First-principles data

crystal; space group; functional; result; measured
BLi3O3; Cc, No. 9; r2SCAN; net magnetization 0.00 Bohr magnetons per atom; -
GeNiPdPt; Fmmm, No. 69; r2SCAN; atomic volume 13.7 A^3/atom; -
rhombohedral CNi3; -; PBE; atomic volume 9.9 A^3/atom; -
Cr2MoO6; P42/mnm; r2SCAN+U; theoretical Eg (direct) 1.37 eV; -
Ga2IrZn; P42/mnm, No. 136; PBE; net magnetization 0.00 Bohr magnetons per atom; -
Ca3Cl3P perovskite; -; DD-RSH-CAM; theoretical bandgap 3.72 eV; -
Mo3B2S9; P-62m; HSE06; theoretical Eg (direct) 1.63 eV; -
AgI; Cm, No. 8; r2SCAN with spin-orbit coupling; "overall uniaxial spin fraction at the conduction band minimum in r²SCAN 56 %; valley splitting at the valence band maximum (r2SCAN) 0.000 meV"; -
KTe2Tl; I4/mcm, No. 140; HSEsol; theoretical bandgap 0.70 eV; -
fluorite-type PtGa2; Fm-3m; PBE; "mass density 10.24 g/cm³; cohesive energy per atom 4.17 eV atom⁻¹; electronic DOS g(EF) 0.42 per eV per atom"; -
Mg2Ni3Sb3V; P3m1, No. 156; PBE; atomic volume 18.1 A^3/atom; -
Br2Cl2CoLi2; Pm, No. 6; r2SCAN+rVV10; "mass density 3.54 g/cm³; energy relative to competing phases 28 meV per atom; cohesive energy per atom 3.43 eV atom⁻¹"; -
Cs3RuO5; Ibam; r2SCAN; atomic volume 23.1 A^3/atom; -
Ag2KPS4; I-42m, No. 121; PBE; atomic volume 23.5 A^3/atom; volume 22.56 Å³/atom (diffraction)
Mn4Rh5Sb; C2/m; r2SCAN+rVV10; heat of formation -0.52 eV atom⁻¹; -
Cl3NaV; Cmcm, No. 63; r2SCAN+U; heat of formation -1.69 eV atom⁻¹; -